{"compound": "BaAl2Zr2O8", "space_group": "P-3, No. 147", "method": "LDA+U", "conduction-band effective mass [mₑ]": 0.51}
{"compound": "tetragonal LaVO4", "space_group": "I41/amd, No. 141", "system": "uniaxial [100] strain of +2%, laterally clamped", "method": "DFT-r2SCAN", "conduction-band effective mass [mₑ]": 1.26}
{"compound": "Ca2Ga2O5", "space_group": "Ima2, No. 46", "system": "biaxially strained by -1% in the (001) plane", "method": "DFT-r2SCAN", "cell parameter a [angstrom]": 14.47, "b-axis lattice constant [angstrom]": 5.533, "c lattice constant [angstrom]": 5.405, "crystallographic density D_x [g/cm³]": 4.597, "⟨d_NN⟩ [angstrom]": 1.970, "shortest Ca–X distance (X in the first shell) [angstrom]": 2.296}
{"compound": "Y2S2Te", "space_group": "I4/mmm, No. 139", "method": "DFT-PBEsol", "m_h* (harmonic average over directions) [mₑ]": 0.298}
{"compound": "SrTa2O6", "space_group": "C2/m, No. 12", "system": "biaxially strained by +1% in the (100) plane", "method": "DFT-HSE06", "mean atomic volume [Å³ per atom]": 15, "experiment": "unstrained SrTa2O6 (Pnma): volume 13.12 Å³/atom (diffraction)"}
{"compound": "La2ScInO6", "space_group": "P21/c, No. 14", "system": "at 6 GPa", "method": "DFT-r2SCAN", "remark": "doubtful", "conduction-band effective mass [mₑ]": 0.86}
{"compound": "SbAlPAs", "space_group": "R3m, No. 160", "method": "vdW-DF-C09", "mean atomic volume [Å³ per atom]": 24}
{"compound": "Y4HfAu5", "space_group": "P4/mmm, No. 123", "method": "MACE-MPA-0 (machine-learned potential)", "lowest q = 0 optical phonon frequency ν_opt (minus sign if imaginary) [cm-1]": 27.55}
{"compound": "Ti3VS6Se2", "space_group": "P3m1, No. 156", "method": "DFT (LDA)", "theoretical band-gap energy [eV]": 0.0}
{"compound": "V3S2Se4", "space_group": "P3m1, No. 156", "system": "in the unit cell of Mo3S2Se4", "method": "HSE06+D3(BJ)", "D(E) averaged from about 0.2 eV below to about 0.2 eV above E_F [states/eV per atom]": 0.037, "highest spin moment of any atom [μB]": 1.239}
{"compound": "Sc4RuPd2Zn", "space_group": "R-3m, No. 166", "method": "mBEEF", "mean atomic volume [Å³ per atom]": 18}
{"compound": "BeCdZnSe3", "space_group": "Imm2", "system": "-3.6% uniaxial strain along [010]", "method": "mBEEF", "mean atomic volume [Å³ per atom]": 22}
{"compound": "Rh5Al3", "space_group": "Cmmm", "system": "on the lattice of Pd5Al3", "method": "SCAN+rVV10", "D(E) averaged from about 0.2 eV below to about 0.2 eV above E_F [states/eV per atom]": 0.757}
{"compound": "SrCuO2", "space_group": "Cmcm, No. 63", "method": "OFR2", "D(E) averaged from about 0.2 eV below to about 0.2 eV above E_F [states/eV per atom]": 0.581, "spin polarisation near the Fermi level [%]": -8.87, "highest spin moment of any atom [μB]": 0.372}
{"compound": "Co2Ni2Cu3", "space_group": "Imm2", "method": "vdW-DF2", "D(E) averaged from about 0.2 eV below to about 0.2 eV above E_F [states/eV per atom]": 1.057, "spin polarisation near the Fermi level [%]": -67.76, "highest spin moment of any atom [μB]": 1.531}
{"compound": "V3WNi3Si5", "space_group": "R3m, No. 160", "method": "PBEsol+DMFT", "theoretical band-gap energy [eV]": 0.0}
{"compound": "C10H6B2F4N4", "space_group": "C2/m, No. 12", "system": "at 6 GPa", "method": "HSE06+D3(BJ)", "mean atomic volume [Å³ per atom]": 9, "experiment": "C10H6B2F4N4 (C2/m) at ambient pressure: volume 11.02 Å³/atom (295 K, diffraction)"}
{"compound": "IrMoO5", "space_group": "Amm2", "method": "PET-OMat-S (machine-learned potential)", "mean atomic volume [Å³ per atom]": 13}
{"compound": "MnAu2Ga", "space_group": "Pmmm, No. 47", "method": "TM", "remark": "doubtful: it includes the strain energy of another functional's geometry", "ΔH_f [eV/atom]": -0.1}
{"compound": "Zr3TaPt4Pd8", "space_group": "I4/mmm, No. 139", "method": "PET-OMat-S (machine-learned potential)", "arithmetic mean of the Voigt and Reuss shear moduli [GPa]": 80.88, "Young's modulus E in the Hill approximation [GPa]": 212.4, "C11 [GPa]": 276.4, "C12 [GPa]": 155.6, "C13 [GPa]": 145.1, "C33 [GPa]": 262.1}
{"compound": "Sn2SeTe", "system": "two-dimensional structure, +2.4% in-plane biaxial strain", "method": "DFT-PBEsol", "conduction band minimum below the vacuum level [eV]": 3.9}
{"compound": "Sn4SeS3", "space_group": "Pm", "method": "PET-MAD-S 1.6 (machine-learned potential)", "remark": "doubtful: it includes the strain energy of another functional's geometry", "relative energy vs. the Cm ordering with 50% heteroatomic pairs [meV per atom]": 1.086}
{"compound": "Hf3TiFe8", "space_group": "R3m, No. 160", "method": "PET-OMat-S (machine-learned potential)", "C44 [GPa]": 61.67, "Poisson's ratio (Hill)": 0.255, "polycrystalline longitudinal sound velocity [km/s]": 4.417, "polycrystalline transverse sound velocity [km/s]": 2.535, "elastic-constant Debye temperature T_D [K]": 350.3}
{"compound": "NbMnGaC", "space_group": "P-6m2", "system": "on the lattice of VMnGaC", "method": "DFT-PBEsol", "magnetization M [μB/atom]": 0.2}
{"compound": "Lu3NiGa2Al3", "space_group": "P-62m", "system": "on the lattice of Sc3NiGa2Al3", "method": "TM", "D(E) averaged from about 0.2 eV below to about 0.2 eV above E_F [states/eV per atom]": 0.261}
{"compound": "BeCdHgSe3", "space_group": "P3m1, No. 156", "system": "biaxially strained by +1% in the (0001) plane", "method": "WC", "theoretical direct gap E_g,dir [eV]": 0.226}
{"compound": "Ni2ZrTi", "space_group": "C2/m", "system": "at 7.5 GPa", "method": "DFT-r2SCAN", "cell parameter a [angstrom]": 9.558, "b-axis lattice constant [angstrom]": 3.059, "c lattice constant [angstrom]": 7.893, "crystallographic density D_x [g/cm³]": 7.381, "⟨d_NN⟩ [angstrom]": 2.501, "shortest Zr–X distance (X in the first shell) [angstrom]": 2.570}
{"compound": "LiS", "space_group": "F-43m, No. 216", "method": "DFT-r2SCAN", "mean atomic volume [Å³ per atom]": 20}
{"compound": "Fe5Ga4Si", "space_group": "P4/mmm, No. 123", "system": "in the unit cell of Fe5Al4Si", "method": "DFT-PBEsol", "D(E) averaged from about 0.2 eV below to about 0.2 eV above E_F [states/eV per atom]": 0.998, "spin polarisation near the Fermi level [%]": -57.11, "highest spin moment of any atom [μB]": 0.738}
{"compound": "Cr2BiTe6", "space_group": "P-31m, No. 162", "method": "PBEsol+SOC", "magnetization M [μB/atom]": 0.5}
{"compound": "HfTiNbSn", "space_group": "P4mm, No. 99", "method": "DFT-HSE06", "elastic-constant Debye temperature T_D [K]": 308.8}
{"compound": "C8H6O2", "space_group": "P21/c, No. 14", "method": "r²SCAN+rVV10", "mean atomic volume [Å³ per atom]": 10}